ordered GaP<sub>0.5</sub>As<sub>0.5</sub> (P3m1), 33% unlike-species pairs, P3m1 ordering / DFT (PBEsol) / calculated band gap 0.94 eV; vs measured: GaP0.5As0.5 (alloy, F-43m): band gap 2.0 eV (300 K)
zinc-blende cadmium telluride (F-43m), uniaxially strained by +1.2% along [110] / PBE0 / calculated band gap 1.92 eV; vs measured: unstrained CdTe (F-43m): band gap 1.45 eV (298 K)
ordered Sc<sub>0.6</sub>Ga<sub>0.4</sub>N (R-3m) / DFT-LDA / calculated band gap 0.44 eV
ordered Sc<sub>0.5</sub>Ga<sub>0.5</sub>N (P3m1) / DFT-LDA / calculated band gap 2.19 eV
chromium(III) oxychloride, nanosheet, +2.4% in-plane biaxial strain / RPBE+U / calculated band gap 1.90 eV
Ge5SiN8 (F-43m), -3% biaxial strain in the (001) plane / PBE+D3 / calculated band gap 1.75 eV
ordered Si<sub>0.1</sub>Ge<sub>0.9</sub> (Imm2), ε<sub>biax</sub> = -1% in the (100) plane / RPBE / calculated band gap 0.38 eV
ordered Sc<sub>0.75</sub>In<sub>0.25</sub>N (C2/m), +2% biaxial strain in (001), no Poisson relaxation / LDA (VWN) / calculated band gap 0.88 eV